Crystal & Space group & Case & experimental value & Theory & Remark & Result \\
\hline
orthorhombic CaAl$_{2}$Se$_{2}$S$_{2}$ & Fddd, No. 70 & - & - & a hybrid's calculation of manganese's light (HSE06 ΔSCF on r2SCAN+U's structure, scaled to measurement) & - & Mn²⁺ photoluminescence (PL) energy 2.03 eV \\
α-nickel orthosilicate & - & - & - & r²SCAN & - & magnetization M 0.00 μB per atom \\
CrIr5 & C2/m & - & - & r²SCAN & - & mass per unit volume 20.06 g cm⁻³; decomposition energy (negative if stable) 52 meV per atom; cohesive energy (E$_{coh}$) 6.64 eV per atom; D(E$_{F}$) 0.78 per eV per atom \\
rhombohedral Y$_{3}$MgZn$_{4}$(01$\bar{1}$8) surface & R$\bar{3}$m, No. 166 & - & - & RPBE & - & H adsorption energy (RPBE) -0.60 eV; adsorption energy of OH calculated with the RPBE functional -1.97 eV; ΔE(*H) − ΔE(*OH) (GGA-RPBE) 1.37 eV \\
orthorhombic Cu$_{2}$SnTe$_{3}$ & Imm2, No. 44 & - & - & r²SCAN & - & compression modulus 51 GPa \\
BaPaO3 & Pm-3m & - & - & r2SCAN+rVV10 & - & magnetization M 0.00 μB per atom \\
orthorhombic CsSmZnTe$_{3}$ & Cmcm, No. 63 & - & volume 36.31 Å³/atom (153 K, diffraction) & r²SCAN & - & volume 37.9 A^3/atom \\
Sc2CuAl3 & P63/mmc & - & - & r²SCAN & the magnetic order is undecided & maximum local magnetic moment 0.10 μB; saturation magnetisation μ_0M_s 0.04 T; absolute value of the spin polarization at E$_{F}$ 13 %; energy advantage of parallel spin alignment over the best alternative arrangement 0.0 meV per magnetic atom \\
orthorhombic La$_{2}$SiAs & Cmcm, No. 63 & - & - & r²SCAN & - & magnetization M 0.00 μB per atom \\
monoclinic Ag$_{2}$NiMnO$_{4}$ & P2/m, No. 10 & start: HSE06 & - & spin-polarised G0W0@HSE06 (with r2SCAN+U's spin-orbit coupling added) & - & SOC-corrected G₀W₀ bandgap (HSE06 starting point) 1.83 eV; conduction-band-edge exchange splitting ΔE$_{ex}$ (G₀W₀/HSE06 + SOC) 0.00 eV; energy of the lowest unoccupied d state above the CBM (G0W0 on HSE06, with SOC) 0.00 eV \\
elpasolite Cs$_{2}$KGaF$_{6}$ & - & - & - & HSE & - & calculated smallest direct gap 8.86 eV \\
cubic Mg$_{6}$TiO$_{8}$ & Fm$\bar{3}$m, No. 225 & - & - & HSE06 with spin-orbit coupling where it matters, at 300 K & - & HSE06 electron DOS mass 13.34 mₑ \\
orthorhombic SrAg$_{2}$SiS$_{4}$ & I222, No. 23 & - & - & evGW0 from r2SCAN & - & E$_{g}$^dir (evGW₀) 2.58 eV \\
palladium (Pd) & - & (211) surface & Pd (Fm-3m): work function 5.12 eV (given as minus the chemical potential of the bulk metal) & r²SCAN & - & WF 4.96 eV \\
orthorhombic FeNiSi & Pnma, No. 62 & no spin & - & r²SCAN & - & heat of formation -0.19 eV per atom \\
hexagonal BaMo$_{3}$Te$_{3}$(12$\bar{3}$0) surface & P6$_{3}$/m, No. 176 & - & - & r2SCAN+rVV10 & perhaps lowered by a distortion & surface energy σ 0.57 J/m2 \\
Si2H2S3 & P-421c & - & - & r2SCAN+rVV10 & - & mass per unit volume 2.00 g cm⁻³; decomposition energy (negative if stable) -20 meV per atom; cohesive energy (E$_{coh}$) 3.87 eV per atom \\
rhombohedral Hf$_{4}$TiN$_{5}$ & R$\bar{3}$m, No. 166 & - & - & r²SCAN & - & volume 11.2 A^3/atom \\
orthorhombic K$_{2}$SmF$_{5}$ & Pnma, No. 62 & - & - & GW (G0W0@r2SCAN) & 4f levels left out & calculated electronic band gap 11.28 eV \\
monoclinic Ca$_{8}$Al$_{8}$O$_{19}$(001) surface & Cm, No. 8 & - & - & r²SCAN & may be polar & surface energy σ 1.66 J/m2 \\
orthorhombic Sc$_{3}$ZnGa$_{2}$(113) surface & Cmcm, No. 63 & - & - & r²SCAN & - & surface energy σ 1.23 J/m2 \\
monoclinic RuAsS & P2$_{1}$, No. 4 & - & - & r2SCAN+rVV10 & - & heat of formation -0.48 eV per atom \\
cubic SrGdRh$_{4}$(100) surface & F$\bar{4}$3m, No. 216 & - & - & r²SCAN & - & surface energy σ 1.51 J/m2 \\
Hf4Ru5In & P4/mmm & - & - & r²SCAN & - & volume 16.8 A^3/atom \\
Rh4Sb3Te5 & R3 & - & - & r²SCAN & - & compression modulus 109 GPa \\
pyrite-type MgTe2 & Pa-3 & - & - & r²SCAN & - & mass per unit volume 5.22 g cm⁻³; decomposition energy (negative if stable) -6 meV per atom; cohesive energy (E$_{coh}$) 2.80 eV per atom \\
tetragonal AgCu$_{2}$AsTe$_{4}$ & I$\bar{4}$, No. 82 & elements: metals & - & r2SCAN+rVV10 & - & minimum anti-site pair energy -0.19 eV \\
orthorhombic Cs$_{2}$NaGaP$_{2}$ & Ibam, No. 72 & start: r²SCAN & - & GW (G0W0@r2SCAN) & - & calculated electronic band gap 2.46 eV \\
orthorhombic Co$_{3}$Ga$_{2}$Ge$_{2}$(101) surface & Immm, No. 71 & - & - & r2SCAN+rVV10 & - & surface energy σ 1.49 J/m2 \\
orthorhombic HfTa$_{2}$C$_{2}$ & Immm, No. 71 & dilute B impurity & - & r²SCAN & - & solution energy of B on the C site -0.98 eV; heat of solution of boron on the carbon sublattice at the solubility limit 0.53 eV; change in supercell volume on replacing one carbon atom with boron 3.0 Å^3 \\
Cu6TiVSe8 & F-43m & - & - & r²SCAN & - & mass per unit volume 5.20 g cm⁻³; decomposition energy (negative if stable) -3 meV per atom; cohesive energy (E$_{coh}$) 3.92 eV per atom; D(E$_{F}$) 0.53 per eV per atom \\
rhombohedral Ga$_{3}$O$_{3}$(AsO$_{4}$) & R3m, No. 160 & no spin & - & r2SCANh & - & heat of formation -1.85 eV per atom \\